First-principles data

Crystal  Space group  Functional  Volume [Å³/atom]  expt.
Eu₃B₂S₆  C2/c  r²SCAN  22  -
PtCu₅Au₆  Immm  r²SCAN  15  -
GdI₂Cl  C2/m  r2SCAN+rVV10  41  -
YScZr2Sb2  I4mm  r²SCAN  24  -
Rh₃Ir₂  P2₁/m  r²SCAN  14  -
CaAuInGa  Cmc21  r²SCAN  22  -
SrAgGaAl₂  Imm2  r²SCAN  22  -
Zr₅BiAs₂  I4/mcm  r²SCAN  21  -
LaZn3  Cmcm  r²SCAN  20  -
RbKGa3  I4/mmm  r²SCAN  28  -
Ba₃Pd₇Ag₂  R-3m  r²SCAN  21  -
C9H13N3O  P-1  r2SCAN+rVV10  9  -
FeOF  P4₁2₁2  r2SCAN+U  11  -
Li₂Be₂O₃  C2/c  r²SCAN  7  -
ScZr₂NiCu₂In₃  Amm2  r²SCAN  18  -
C₁₈H₃₆Cl₄N₈O₆Pt  P-1  r2SCAN+rVV10  10  -
RaAmTa₂O₇  Immm  r²SCAN  15  -
LaNiRhIn  Pmma  r²SCAN  20  -
CsMnUS₄  P2₁/m  r2SCAN+rVV10  26  -
TaMn₂ Laves phase  -  r²SCAN  14  volume 13.26 Å³/atom (diffraction)
YHTe  P-6m2  r²SCAN  20  -
SrMg₁₀Pd₂  Fmmm  r²SCAN  22  -
BaHfSe3  Cmcm  r2SCAN+rVV10  29  -
ScZn2Ga  P4/mmm  r²SCAN  16  -
Na₂CuMnS₄  C2  r²SCAN  21  -
Ba₂Cu₂AmNbO₈  P4/mmm  r²SCAN  13  -
CaMg₃Pd₂  P6/mmm  r²SCAN  21  -
La₃Au₄Al₇  C2/m  r²SCAN  21  -
Mg₂FeMoO₆  P1  r2SCAN+U  11  -
La₅YIn₆  Immm  r²SCAN  30  -
Ca3Ni4Zn2  C2/m  r²SCAN  18  -
Tl₂CuCrS₄  Fddd  r²SCAN  24  -